First-principles data

HSE06 hybrid DFT gives In3B2As5 [I-4m2] (remark: doubtful) a calculated direct band gap of 0.399 eV.
r2SCAN meta-GGA predicts that TiMg2GeO6 [C2/m] (in the Mg2SiGeO6 lattice) has a calculated direct band gap of 2.687 eV.
HSE06 hybrid DFT gives GaCsGeBrCl5 [P1] a calculated direct band gap of 4.078 eV.
HSE06 hybrid DFT gives GaAl2N3 (gallium aluminum nitride) [I-4m2] (pressure: 3 GPa) a calculated direct band gap of 4.699 eV. Experiment gives GaAl2N3 (alloy, P63mc) a band gap of 4.87 eV (film, optical transmittance and reflectance).